First-principles data

r2SCAN gives Ni3Sb (Cmcm, No. 63) a largest atomic moment of 0.44 μB, a magnetisation of 0.04 T and a size of the spin polarisation at Fermi level of 27 %. HSE06 gives BaMn15S16 (R-3m, No. 166) a largest atomic moment of 4.47 μB, a magnetisation of 0.10 T and a lead of parallel spins over the best other order of -58 meV per magnetic atom. r2SCAN predicts that Cd4Mg6O9Ti8 (P-3m1, No. 164) has a largest atomic moment of 0.37 μB, a magnetisation of 0.00 T, a size of the spin polarisation at Fermi level of 0.00 % and a lead of parallel spins over the best other order of -5 meV per magnetic atom. r2SCAN+U+rVV10 predicts that Fe6O7 (P1) (remark: the magnetic order is undecided) has a largest atomic moment of 3.80 μB, a magnetisation of 0.08 T and a lead of parallel spins over the best other order of -106 meV per magnetic atom. r2SCAN+U predicts that FeAl10Mo9O30 (P1) has a largest atomic moment of 3.69 μB and a lead of parallel spins over the best other order of -101 meV per magnetic atom. HSE06 gives CuGa2O4 (P4122) a largest atomic moment of 0.77 μB, a magnetisation of 0.00 T and a lead of parallel spins over the best other order of -7 meV per magnetic atom. r2SCAN predicts that Cr3Se4 (Fd-3m, No. 227) has a largest atomic moment of 3.40 μB, a magnetisation of 0.78 T, a size of the spin polarisation at Fermi level of 100 % and a lead of parallel spins over the best other order of 68 meV per magnetic atom. As measured, Cr3Se4 (C2/m) has an ordered moment of 3 μB (for Cr, 4.2 K, Cr II site). r2SCAN gives Cr2GeO6 (Cmmm, No. 65) (remark: the magnetic order is undecided) a largest atomic moment of 1.82 μB, a magnetisation of 0.55 T, a size of the spin polarisation at Fermi level of 100 % and a lead of parallel spins over the best other order of 0.0 meV per magnetic atom. r2SCAN gives SV2 (P4/nmm, No. 129) (remark: the magnetic order is undecided) a largest atomic moment of 0.71 μB, a magnetisation of 0.00 T and a size of the spin polarisation at Fermi level of 0.00 %. r2SCAN gives O3RuSr (P-6m2, No. 187) a largest atomic moment of 0.63 μB, a magnetisation of 0.00 T and a lead of parallel spins over the best other order of -30.6 meV per magnetic atom. When O3RuSr (orthorhombic, Pnma) is measured, the saturation magnetisation is 0.25 T (0 K). When O3RuSr (perovskite, Pnma) is measured, the ordered moment is 1.4 μB (for Ru, neutron diffraction). r2SCAN predicts that Mn2CoSn (Imm2) has a largest atomic moment of 3.71 μB, a magnetisation of 0.00 T and a size of the spin polarisation at Fermi level of 0.00 %. Measurements on Mn2CoSn (F-43m) find a saturation moment per atom of 0.745 μB (polycrystal, 5 K, SQUID). r2SCAN predicts that Ca3Li3Mg17Nd3Zn3 (R3m, No. 160) (remark: 4f moments left out; the magnetic order is undecided) has a largest atomic moment of 0.06 μB, a magnetisation of 0.01 T, a size of the spin polarisation at Fermi level of 0.00 % and a lead of parallel spins over the best other order of 4 meV per magnetic atom. r2SCAN gives NbFe10Co18Ni4Cu2Ga13 (Pm) (remark: the magnetic order is undecided) a largest atomic moment of 3.10 μB, a magnetisation of 0.00 T, a size of the spin polarisation at Fermi level of 0.00 % and a lead of parallel spins over the best other order of -3 meV per magnetic atom. r2SCAN predicts that InZr2S3 (P-6m2) (remark: the magnetic order is undecided) has a largest atomic moment of 0.14 μB, a magnetisation of 0.07 T and a size of the spin polarisation at Fermi level of 74 %. r2SCAN predicts that Al2Fe8Si (C2/m, No. 12) has a largest atomic moment of 2.68 μB, a magnetisation of 1.74 T, a size of the spin polarisation at Fermi level of 37 % and a lead of parallel spins over the best other order of 43 meV per magnetic atom. r2SCAN+U gives Ni23O24Os (P-3m1, No. 164) a largest atomic moment of 1.68 μB, a magnetisation of 0.05 T and a lead of parallel spins over the best other order of -101 meV per magnetic atom. r2SCAN gives C2N4Zr9 (P-3c1, No. 165) a largest atomic moment of 0.02 μB, a magnetisation of 0.03 T and a size of the spin polarisation at Fermi level of 12 %. r2SCAN gives Bi3CoMg4Na4 (C2/m, No. 12) a largest atomic moment of 1.94 μB, a magnetisation of 0.00 T, a size of the spin polarisation at Fermi level of 0.00 % and a lead of parallel spins over the best other order of -14 meV per magnetic atom. r2SCANh gives AgBa7Nb16O48 (Pm, No. 6) (remark: the magnetic order is undecided) a largest atomic moment of 0.48 μB and a magnetisation of 0.01 T. r2SCAN+rVV10 predicts that garnet-type Cr2Ge3O12Sr3 has a largest atomic moment of 2.44 μB, a magnetisation of 0.00 T and a lead of parallel spins over the best other order of -3 meV per magnetic atom. r2SCAN predicts that IrO12Pt3Ru2 (Cmmm, No. 65) (remark: the magnetic order is undecided) has a largest atomic moment of 0.89 μB, a magnetisation of 0.00 T, a size of the spin polarisation at Fermi level of 0.00 % and a lead of parallel spins over the best other order of -50 meV per magnetic atom. r2SCAN gives AlCo5Y8Zr4 (Immm, No. 71) a largest atomic moment of 1.49 μB, a magnetisation of 0.00 T and a size of the spin polarisation at Fermi level of 5 %. r2SCAN predicts that B3Gd2LiO10Si (P-1, No. 2) has a largest atomic moment of 6.88 μB, a magnetisation of 0.00 T and a lead of parallel spins over the best other order of -1 meV per magnetic atom. r2SCAN gives Cu2Ir13O30 (Pm, No. 6) (remark: the magnetic order is undecided) a largest atomic moment of 0.56 μB, a magnetisation of 0.03 T, a size of the spin polarisation at Fermi level of 0.00 % and a lead of parallel spins over the best other order of -3 meV per magnetic atom. r2SCANh gives AlF32Ga6In8Mo (P2/m, No. 10) (remark: the magnetic order is undecided) a largest atomic moment of 1.71 μB and a magnetisation of 0.05 T. r2SCAN+U+rVV10 predicts that Cu3KO4 (P4/mmm, No. 123) has a largest atomic moment of 0.62 μB, a magnetisation of 0.00 T and a lead of parallel spins over the best other order of -192 meV per magnetic atom. r2SCAN predicts that gamma′-Fe3NPd has a largest atomic moment of 2.70 μB, a magnetisation of 1.80 T, a size of the spin polarisation at Fermi level of 80 % and a lead of parallel spins over the best other order of 115 meV per magnetic atom. HSE06 predicts that Gd2O3 (Pbca, No. 61) has a largest atomic moment of 6.86 μB, a magnetisation of 0.00 T and a lead of parallel spins over the best other order of -2 meV per magnetic atom. r2SCAN gives B4Co11Dy3 (P6/mmm, No. 191) (remark: 4f moments left out; the magnetic order is undecided) a largest atomic moment of 1.95 μB, a magnetisation of 0.57 T, a size of the spin polarisation at Fermi level of 54 % and a lead of parallel spins over the best other order of 2 meV per magnetic atom. In the lab, it shows a saturation moment per atom of 1.046 μB. r2SCAN gives ThTc3B2 (P6/mmm) (remark: the magnetic order is undecided) a largest atomic moment of 0.23 μB, a magnetisation of 0.00 T, a size of the spin polarisation at Fermi level of 0.00 % and a lead of parallel spins over the best other order of -1 meV per magnetic atom. r2SCAN+U gives CaMnO8P2 (C2/m, No. 12) a largest atomic moment of 2.55 μB, a magnetisation of 0.00 T and a lead of parallel spins over the best other order of -5 meV per magnetic atom. r2SCAN gives AlO32RuSn2Zr12 (Fmm2, No. 42) a largest atomic moment of 1.54 μB, a magnetisation of 0.00 T and a lead of parallel spins over the best other order of -1 meV per magnetic atom.